First-principles data

SrAl2Ag (space group P4/mmm)
functional: PBE+D4
remark: doubtful
mean Fermi velocity: 7.450 10⁵ m/s

ScAgBr4 (space group P2/m)
functional: PBE+D3(BJ)
shortest distance from Sc to its first shell of neighbours: 2.633 Å
longest distance from Sc to its first shell of neighbours: 2.692 Å

cubic SrTiO3 (space group Pm-3m), +4.5% biaxial strain in the (001) plane
functional: PBE
volume: 13 Å³ per atom
expt.: unstrained SrTiO3 (Pm-3m): volume = 11.91 Å³/atom (diffraction)

MnFePdNi (space group Pmmm)
functional: SevenNet-l3i5 (machine-learned potential)
remark: without LO-TO splitting
highest zone-center phonon: 223 cm⁻¹